PbH4 in C2/c, at 8 GPa by rMGGAC => density of states within about 0.2 eV of the Fermi energy 0.063 states/eV per atom
alpha-germanium(II) telluride, uniaxial strain ∥ [1-100]: +1%, transverse dimensions constant by r²SCAN (remark: without LO-TO splitting) => highest optical phonon frequency at Γ 156 cm⁻¹ [measured: unstrained GeTe (rhombohedral ferroelectric, R3m): highest zone-centre phonon 127 cm⁻¹ (Raman scattering)]
HfPt2Se8Sn in P2/m, +2.4% strain applied along the [100] axis by r2SCAN+D3(BJ) => maximum distance from Se to its first-shell neighbors 2.701 angstrom, strain averaged over the two transverse directions -0.746 %
IrAgCu2 in Pmm2 by PET-OMAD-S (machine-learned potential) => lowest optical-branch frequency at the BZ center (negative for an imaginary mode) 79.32 cm⁻¹
AsSbY2 in P4/mmm by PET-OMAD-S (machine-learned potential) => average volume per atom 26.2 Å³ per atom
Ir4La2Nb3Ta in C222 by HSE06 => lowest optical-branch frequency at the BZ center (negative for an imaginary mode) 81.65 cm⁻¹
LiCdPTe4 in I-4, -1.6% uniaxial strain along [110] by r²SCAN => calculated direct gap Eg,dir 1.326 eV
coesite (silicon(IV) oxide), +1.2% biaxial strain parallel to (100) by PBEsol => ε(0) 5.3 [measured: unstrained SiO2 (amorphous, quartz glass): static permittivity 3.8]